Simulation summary

DFT-PBE gives Sn3HfF10 (Pmmm) (at 9 GPa) an a of 3.679 angstrom, a lattice parameter b of 6.559 angstrom, a cell length c of 7.396 angstrom, a D_calc of 6.742 g/cm3, an avg. NN distance rNN of 2.278 angstrom and a shortest Hf–neighbor distance in the first coordination shell of 2.053 angstrom.

DFT-PBE predicts that In4Al2P3As3 (Pmm2) has a formation enthalpy of -0.31 eV/atom.

RPBE gives ordered Mg0.5Zn0.5O (Pmc2_1) an average volume per atom of 12.8 A^3/atom.

GFN1-xTB (tight binding) gives Nb (niobium metal) (at 4 GPa) an average volume per atom of 18.4 A^3/atom. Experimentally, Nb (Im-3m) at ambient pressure has a volume of 17.98 Å³/atom (diffraction).

HSE06@PBE gives BiTaO4 (bismuth tantalate) (Cmmm) a calculated energy gap of 3.08 eV. Experiment gives BiTaO4 (phase not stated) a band gap of 2.7 eV.

WC gives Co6PtNi (P-6m2) (-1% uniaxial strain along [11-20]) an average DOS within approximately ±0.2 eV of the Fermi level of 0.690 states/eV per atom, a spin polarisation near the Fermi level of -50.08 % and a highest spin moment of any atom of 1.725 μ_B.

DFT-r2SCAN gives AuSbTe2 (R3m) (-1.5% biaxial strain in the (0001) plane) an average DOS within approximately ±0.2 eV of the Fermi level of 0.559 states/eV per atom and an average Fermi velocity of 8.377 10⁵ m/s.

DFT-PBE predicts that Lu2Co3Si5 (lutetium cobalt silicide) (C2/c) has a magnetization M of 0.03 Bohr magnetons per atom.

DFT-PBEsol predicts that BaNCOCl (P2_1/m) has a calculated energy gap of 5.24 eV.

CHGNet 0.3.0 (machine-learned potential) predicts that LaSb2NiO6 (R3) (at 7.5 GPa) has an average volume per atom of 13.1 A^3/atom.

DFT-PBEsol predicts that Ir2PtRuSi4 (iridium platinum ruthenium silicide) (Pm) has an average volume per atom of 14.0 A^3/atom.

DFT-r2SCAN gives Ga2S2Te (I4/mmm) an average DOS within approximately ±0.2 eV of the Fermi level of 0.643 states/eV per atom.

PET-MAD-S 1.6 (machine-learned potential) predicts that In2BN2As (Imm2) has a formation enthalpy of -0.17 eV/atom.

DFT-r2SCAN gives Sr4Ni9O17 (strontium nickel oxide) (C2) a magnetization M of 0.47 Bohr magnetons per atom.

DFT-HSE06 gives 4H-SiC (P63mc) (+2.4% uniaxial strain along [1-100], other dimensions held) a calculated energy gap of 3.05 eV. Experiment gives unstrained SiC (4H, P63mc) a band gap of 3.25 eV (298 K).

r²SCAN+D3(BJ) predicts that Cs2S3 (dicesium trisulfide) (Cmc2_1) (remark: doubtful: it includes the strain energy of another functional's geometry) has a formation enthalpy of -1.09 eV/atom.

DFT-PBEsol gives GaAl5P6 (gallium aluminum phosphide) (Cm) an average P-site bond length (4 nearest neighbors) of 2.367 angstrom.

DFT-PBEsol gives Hf3CoRu2B3 (Amm2) (+2% biaxial strain in the (100) plane) an a of 3.144 angstrom, a lattice parameter b of 11.29 angstrom, a cell length c of 6.392 angstrom, a D_calc of 12.14 g/cm3, an avg. NN distance rNN of 2.356 angstrom and a shortest Hf–neighbor distance in the first coordination shell of 2.498 angstrom.

DFT-PBEsol gives Ir (iridium) a bulk modulus of 391 GPa. When it is measured, the bulk modulus is 355 GPa (fcc).

GLLB-SC gives 1T-hafnium disulphide an electron effective mass of 0.62 m_0.

DFT-PBEsol predicts that YSc2GaN4 (yttrium scandium gallium nitride) (C2/m) has an average volume per atom of 11.7 A^3/atom.

DFT-r2SCAN gives intermetallic TiWCu6 (Pmm2) an average volume per atom of 12.6 A^3/atom.

SevenNet-l3i5 (machine-learned potential) gives RuCoNiGe6 (P3m1) (remark: without LO-TO splitting) a highest-frequency Γ mode without LO–TO splitting of 256 cm⁻¹.

DFT-PBE predicts that MgZn2O3 (Cm) (-1% uniaxial strain along [010]) has an average volume per atom of 12.3 A^3/atom.

AM05 gives intermetallic NiW2 (Fm-3m) (on the lattice of NiCu2) an average DOS within approximately ±0.2 eV of the Fermi level of 1.027 states/eV per atom, an average Fermi velocity of 4.524 10⁵ m/s, an elastic constant C11 of 614.1 GPa, an elastic constant C12 of 489.9 GPa, an elastic constant C44 of -71.70 GPa and a highest spin moment of any atom of 0.000 μ_B.

DFT-PBEsol gives Cd3TeO6 (cadmium orthotellurate) (P2_1/c) (+2% biaxial strain in the (001) plane, other dimensions held) (remark: doubtful) a strain energy per atom of 9.210 meV per atom.

DFT (LDA) gives SnSi5C6 (P3m1) (+3% uniaxial strain along [11-20], other dimensions held) a calculated energy gap of 0.53 eV.

DFT-HSE06 gives ordered Sb2Te0.75Se2.25 (Pm) (+1% uniaxial strain along [010], other dimensions held) a calculated energy gap of 0.87 eV.

PBE+D3(BJ) gives a nanosheet of As2STe2 (remark: doubtful) an E_vac − E_CBM of 5.07 eV.

PBE+D3(BJ) gives MoWS4 (P-6m2) (-0.5% biaxial strain in the (0001) plane) a strain energy per atom of 0.798 meV per atom and an average in-plane normal stress (+ tensile, − compressive) of -1.487 GPa.

DFT-PBEsol predicts that BiVSe4 (bismuth vanadium selenide) (P2_1/m) (started as P21) has an average volume per atom of 30.4 A^3/atom.

AM05 predicts that double perovskite Ba2NiMoO6 has a magnetization M of 0.20 Bohr magnetons per atom.